Within DFT-PBEsol, AuLi$_3$S$_2$ (No. 155) (remark: without LO-TO splitting) is found to have a highest phonon wavenumber at q = 0 (without LO–TO splitting) of 482 cm^-1. Au3Ge (I4/mmm) was studied in DFT-r2SCAN (remark: without LO-TO splitting), where its highest phonon wavenumber at q = 0 (without LO–TO splitting) equals 126 cm^-1. Within PET-OMat-S (machine-learned potential), Co$_3$Pd$_2$V (No. 12) (remark: without LO-TO splitting) is found to have a highest phonon wavenumber at q = 0 (without LO–TO splitting) of 242 cm^-1. Within optPBE-vdW, plutonium(III) oxysulfide (No. 164) ([0001] axis strained uniaxially by +2.4%) (remark: without LO-TO splitting) is found to have a highest phonon wavenumber at q = 0 (without LO–TO splitting) of 382 cm^-1. Within SevenNet-l3i5 (machine-learned potential), MgO$_6$RhSr$_2$ (No. 148) (remark: without LO-TO splitting) is found to have a highest phonon wavenumber at q = 0 (without LO–TO splitting) of 666 cm^-1. Within EAM (force field), Al$_3$Mo (No. 194) (remark: without LO-TO splitting) is found to have a highest phonon wavenumber at q = 0 (without LO–TO splitting) of 290 cm^-1. AsFSe (No. 186) was studied in DFT-PBEsol (remark: without LO-TO splitting), where its highest phonon wavenumber at q = 0 (without LO–TO splitting) equals 330 cm^-1. Within DFT-PBEsol, zinc germanium dinitride (No. 160) (remark: without LO-TO splitting) is found to have a highest phonon wavenumber at q = 0 (without LO–TO splitting) of 780 cm^-1. Experimentally, ZnGeN2 (Pna21) has a highest zone-centre phonon of 785.9 cm⁻¹ (single crystal, polarized micro-Raman). NaCaPbNbO6 (F-43m) was studied in DFT-PBEsol (remark: without LO-TO splitting), where its highest phonon wavenumber at q = 0 (without LO–TO splitting) equals 861 cm^-1. AgAuLa$_2$Sn$_4$ (No. 38) was studied in DFT-PBEsol (remark: without LO-TO splitting), where its highest phonon wavenumber at q = 0 (without LO–TO splitting) equals 161 cm^-1. Within DFT-PBEsol, CoNi$_4$ (No. 87) (remark: without LO-TO splitting) is found to have a highest phonon wavenumber at q = 0 (without LO–TO splitting) of 275 cm^-1. Within MEAM (force field), MnFeCoNi (I-4m2) (remark: without LO-TO splitting) is found to have a highest phonon wavenumber at q = 0 (without LO–TO splitting) of 270 cm^-1. Within DFT-HSE06, CaCdSn (No. 194) (remark: without LO-TO splitting) is found to have a highest phonon wavenumber at q = 0 (without LO–TO splitting) of 198 cm^-1. Within SevenNet-l3i5 (machine-learned potential), Ag$_5$Co (No. 65) (remark: not the ground state; without LO-TO splitting) is found to have a highest phonon wavenumber at q = 0 (without LO–TO splitting) of 174 cm^-1. Within PET-OMAD-S+D3(BJ) (machine-learned potential), C$_{10}$H$_6$O$_6$ (No. 15) (pressurized to 3 GPa) (remark: without LO-TO splitting) is found to have a highest phonon wavenumber at q = 0 (without LO–TO splitting) of 3230 cm^-1. zirconium(IV) telluride (No. 164) was studied in optB88-vdW (remark: without LO-TO splitting), where its highest phonon wavenumber at q = 0 (without LO–TO splitting) equals 206 cm^-1.